formula	symmetry	case	theory	calculated band gap [eV]	experiment
YCr6Ge6	P6/mmm	-	HSE	0.00	band gap = 0 eV (a metal, no gap)
Sc2NiIn2Sn4(100) surface	Cmmm	6.3 Å thin film	HISS	0.00	-
In2Ga4As3Sb3	P31m	-	HSE	0.31	-
Ga2AlN2As	Imm2	-	HSE03	0.00	-
Pd2ZnIn2(100) surface	P4/mbm	10.3 Å thin film	HSE	0.00	-
YIrZn	Cmcm	-	HSE	0.00	-
Sc4ZrRh(110) surface	C2/m	12.6 Å thin film	r²SCAN	0.00	-
CoAl5(11-20) surface	P-3m1	8.4 Å thin film	HSE	0.00	-
Ge2AlTaO6	R3	free-standing 2D crystal, 2-layer slab	HSE	3.32	-
GeTe	-	(100) slab, film thickness ~12 Å	HSE	0.70	-
Ru2Co	P-3m1	(0001) surface, 18.9 Å film	r²SCAN	0.00	-
Zn4Te3Se	R-3m	-	HSE06+D3	1.69	-
RhPt(110) surface	I41/amd	5.4 Å thin film	HSE12s	0.00	-
CsKZnSn	Ama2	-	HSE03+SOC	0.86	-
CsRbAu2S4	P4/m	-	HSE	2.12	-
Ni4Al	I4/m	-	GGA-PBEsol	0.00	-
Rh(0001) surface	R-3m	19.6 Å thin film	HSE	0.00	bulk Rh (Fm-3m): band gap = 0 eV (a metal, no gap)
Nb2VCr	C2	-	GGA-PBEsol	0.00	-
Fr2Na3Br5	C2/m	-	HSE12	5.24	-
BaIr2As2(100) surface	I4/mmm	4.0 Å thin film	HISS+SOC	0.00	-
LaYAgAl	F-43m	-	OFR2	0.00	-
Pd6Cu5Ge	-	(010) slab, ~13 Å thick, indexed on the ordered crystal's axes, outermost Cu replaced by Pt	HSE	0.00	-
orthorhombic LaInO3	Pnma	-	B3PW91	4.65	-
LiCu3TiTe4	P-43m	-	WC	0.99	band gap = 1.34 eV (powder, diffuse reflectance)